Simulation summary

* YRh3B2 (P6/mmm): DFT-HSE06 volume 12.9 Å³/atom
* La₂Rh₃Zn intermetallic (R-3m, rhombohedral): r2SCAN+SOC volume 18.9 Å³/atom
* Nb5Fe (P4/mmm): DFT-PBEsol volume 16.3 Å³/atom
* La₂Ag₆AlGa₃ intermetallic (P-6m2, hexagonal): DFT-r2SCAN volume 20.3 Å³/atom
* Ca₂ICl₃ (Cm, monoclinic): HSE06+D3(BJ) volume 30.3 Å³/atom
* Ni₂TaPO₇ (Cm, monoclinic): MACE-MPA-0 (machine-learned potential) (remark: not the ground state) volume 12.2 Å³/atom
* TiMoSe3Te (P3m1): rev-vdW-DF2 volume 23.0 Å³/atom
* ilmenite NiTiO₃, +4.5% uniaxial strain along [1-100]: PET-OMat-S (machine-learned potential) (remark: not the ground state) volume 10.5 Å³/atom; vs expt.: unstrained NiTiO3 (R-3): volume = 10.11 Å³/atom (diffraction)
* Ge₂Te₃Se (Cm, monoclinic): r2SCAN+D3(BJ) volume 34.0 Å³/atom
* Ga₄B₂As₃Sb₃ (P3m1, trigonal), +0.5% biaxial strain in the (0001) plane: PBEsol+D3(BJ) volume 22.0 Å³/atom
* Ag₃VTe₄ (silver vanadium telluride) (P-43m, cubic): DFT-HSE06 volume 34.3 Å³/atom
* ZrTiAs₂ (zirconium titanium arsenide) (R-3m, rhombohedral): DFT (LDA) volume 17.8 Å³/atom
* VRuCoSi₃ (vanadium ruthenium cobalt silicide) (R3m, rhombohedral), -1% biaxial strain in the (0001) plane: HISS volume 13.5 Å³/atom
* RhIn2 (Cmc21), -3% uniaxial strain along [001]: MACE-MPA-0 (machine-learned potential) volume 22.8 Å³/atom
* CsYHgBr₆ (cesium yttrium mercury bromide) (P312, trigonal), at 3 GPa: DFT (LDA) volume 31.8 Å³/atom
* RhAl (P4mm): PET-OMat-S (machine-learned potential) volume 14.0 Å³/atom
* zinc-blende CdTe: Stillinger-Weber (force field) volume 34.0 Å³/atom; vs expt.: volume = 34.01 Å³/atom (diffraction)
* Pb₂GeSiTe₈ (C2/m, monoclinic): DFT-HSE06 volume 34.5 Å³/atom
* Ag₂ZnPbS₄ (silver zinc lead sulfide) (I-4, tetragonal), -1% biaxial strain in the (001) plane: PET-OMat-S (machine-learned potential) volume 24.2 Å³/atom
* WSe₄ (tungsten selenide) (P4/mcc, tetragonal): MACE-MPA-0 (machine-learned potential) volume 22.5 Å³/atom
* Ga₂AlN₂P (Imm2, orthorhombic), +0.5% biaxial strain in the (100) plane: DFT-HSE06 volume 13.8 Å³/atom
* wurtzite BeTe (P6₃mc, hexagonal): WC volume 22.1 Å³/atom
* O (P4₂/mnm, tetragonal), at 3 GPa: DFT (LDA) volume 11.9 Å³/atom
* RuCuAl intermetallic (Cmcm, orthorhombic): r2SCAN+rVV10 volume 13.0 Å³/atom